How well do first-principles methods describe shandite-type Rh3Pb2S2?

Density. Calculations give 9.82 g/cm³ with r2SCAN, 9.96 g/cm³ with r2SCAN+rVV10, 10.06 g/cm³ with PBEsol and 9.55 g/cm³ with PBE. Measurements give 9.74 g/cm³ (rhodplumsite).

Lattice constant a. Calculations give 5.751 Å with r2SCAN and 5.713 Å with PBEsol. Measurements give 5.696 Å (293 K, X-ray diffraction), 5.73 Å (rhodplumsite), 5.704 Å (rhombohedral) and 5.702 Å (rhombohedral).

Lattice constant c. Calculations give 13.95 Å with r2SCAN and 13.79 Å with PBEsol. In the lab it is 13.784 Å (293 K, X-ray diffraction).